Computed values

pyrite-type RhSe2 was studied in DFT-PBEsol, where its total magnetic moment per atom equals 0.00 μB/atom.
Within HSEsol, BrCsI2Pb in Pnma, No. 62 is found to have a calculated E_g (direct) of 2.25 eV.
xenotime YPO4 in I41/amd was studied in PET-OMat, harmonic, on a structure that the potential relaxed and DFT didn't (remark: without LO-TO splitting), where its highest phonon wavenumber at q = 0 (without LO–TO splitting) equals 1010 1/cm. Experimentally, it has a highest zone-centre phonon of 1056 cm⁻¹ (295 K, micro-Raman).
Within vdW-DF-cx, monoclinic O2W is found to have a calculated E_g of 0.00 eV.